Crystal & Symmetry & experiment & Functional & Average volume per atom [Å³/atom] \\
\hline
ordered AgTe₁.₅Se₀.₅ & P3̄m1 & - & r²SCAN+rVV10 & 25.2 \\
AcNbO₄ & I4₁/a & - & r2SCAN & 15.3 \\
2H-CuScO₂ & P6₃/mmc & volume 12.78 Å³/atom (200 K, diffraction) & r²SCAN+rVV10 & 12.6 \\
Sr2LaN2 & P-3m1 & - & optB86b-vdW & 24.4 \\
NaTlB₂S₆ & P1̄ & - & r²SCAN+rVV10 & 20.5 \\
CsBa(CO₃)F & P6̄m2 & - & r2SCAN & 19.8 \\
LiPd₃In & Pm3̄m & - & r2SCAN & 15.6 \\
KAgCl₂ & Pmn2₁ & - & r2SCAN & 26.1 \\
Si17N21 & C2/m & - & r2SCAN & 11.0 \\
SrHgTl₂ & P4/mmm & - & PBEsol & 28.1 \\
Ca₂Pd₄As₃ & I4̄m2 & - & r2SCAN & 19.7 \\
PdAl2 & Fm-3m & - & r²SCAN+rVV10 & 17.0 \\
KInTe₂ & I4/mcm & volume 33.78 Å³/atom (296 K, diffraction) & r²SCAN+rVV10 & 33.9 \\
CaNbB₄ & P6/mmm & - & r2SCAN & 10.4 \\
SrTl₂ & P6₃/mmc & volume 30.53 Å³/atom (diffraction) & r2SCAN & 31.5 \\
ordered Hf₁.₂₅Ti₀.₇₅GeO₆ & C2 & - & PBE0 & 10.2 \\